DFT results

formula, symmetry, system, functional, remark, V/N [A^3/atom], experimental value
Ga2AlP3, P3m1, -1.2% biaxial strain in the (0001) plane, GFN1-xTB (tight binding), -, 21.8, -
zinc-blende BP, F-43m, -, GFN1-xTB (tight binding), -, 12.0, volume = 11.77 Å³/atom (diffraction)
In2GaAlN4, No. 8, -, PBEsol, -, 13.1, -
MgS, No. 186, -1.2% biaxial strain in the (0001) plane, PET-OMAD-S+D3(BJ) (machine-learned potential), -, 21.6, unstrained MgS (Fm-3m): volume = 17.61 Å³/atom (diffraction)
ordered In0.5Ga0.5Se, No. 160, +4.5% uniaxial strain along [1-100], r²SCAN+rVV10, -, 27.5, -
ordered Hf0.75Zr0.25N, No. 221, -, r²SCAN, -, 11.7, -
AgAl7, No. 12, at 3 GPa, EAM (force field), -, 16.1, -
Ga2Se3, No. 178, at 1.5 GPa, PET-OMat-S (machine-learned potential), -, 25.1, Ga2Se3 (Cc) at ambient pressure: volume = 24.56 Å³/atom (diffraction)
ordered Sn0.4Ge0.6S, No. 12, -, vdW-DF, -, 24.2, -
WNb2Mo3Co7, No. 160, -, r²SCAN, doubtful, 13.2, -
Fe3CoPt3Ni5, No. 25, -2.25% biaxial strain in the (001) plane, SevenNet-l3i5 (machine-learned potential), -, 12.3, -
Zr3GeO8, I-42m, -1% uniaxial strain along [110], rigid-ion Morse (force field), -, 11.1, unstrained Zr3GeO8 (I-42m): volume = 10.91 Å³/atom (diffraction)
K3NbO8, No. 121, +1.2% biaxial strain in the (100) plane, MACE-MPA-0 (machine-learned potential), -, 16.6, -
V2TaNbO8, No. 6, spins alternating (010) planes, LDA, -, 10.5, -
AuSi2N3, No. 36, +1.2% biaxial strain in the (100) plane, PET-OMat-S+D3(BJ) (machine-learned potential), -, 11.3, -
ZrHfSiGe, No. 47, -, PBEsol, -, 17.9, -
MgCd2ZnO4, No. 38, -, PBEsol, -, 13.9, -
delafossite AuAlO2, No. 166, at 1.5 GPa, SevenNet-l3i5 (machine-learned potential), -, 11.1, -
orthorhombic Sb2Se3, No. 62, +2% biaxial strain in the (100) plane, r²SCAN+D3(BJ), -, 28.2, unstrained Sb2Se3 (Pnma): volume = 26.92 Å³/atom (diffraction)
Nb2AsP, Pc, +1.5% uniaxial strain along [010], PBE, -, 17.0, -
CuAgIn5Sn, No. 99, -, r²SCAN, -, 22.8, -
ordered Sc0.5Ga0.5N, No. 12, -, PET-OMAD-S (machine-learned potential), -, 10.4, -
Mg2CdZn3Se6, No. 156, -1% biaxial strain in the (11-20) plane, CHGNet 0.3.0+D3(BJ) (machine-learned potential), -, 24.5, -
C15 CaAl2, Fd-3m, -, LDA, -, 20.2, volume = 21.49 Å³/atom (diffraction)